DFT results

## CePO4 (No. 14)
r2SCAN+D3 results
total magnetic moment per atom: 0.2 μB per atom

## Ca4GdO(BO3)3 (No. 8)
PBE+D3 results
remark: in its own antiferromagnetic order
total magnetic moment per atom: 0.0 μB per atom

## ferberite (FeWO4) (No. 13)
DFT-LDA results
remark: in its own antiferromagnetic order
total magnetic moment per atom: 0.0 μB per atom

## skutterudite LaRu4P12
vdW-DF2 results
total magnetic moment per atom: 0.0 μB per atom

## orthopyroxene-type MnGeO3
revPBE+D3 results
remark: D3 may have made this false; in its own antiferromagnetic order
total magnetic moment per atom: 0.0 μB per atom

## FePS3 (No. 12)
r²SCAN results
remark: in its own antiferromagnetic order
total magnetic moment per atom: 0.0 μB per atom

## CeSn3 (No. 221)
HSE results
total magnetic moment per atom: 0.3 μB per atom

## cubic Laves phase LuFe2
vdW-DF-cx results
total magnetic moment per atom: 0.9 μB per atom
observed: net moment = 0.967 μB/atom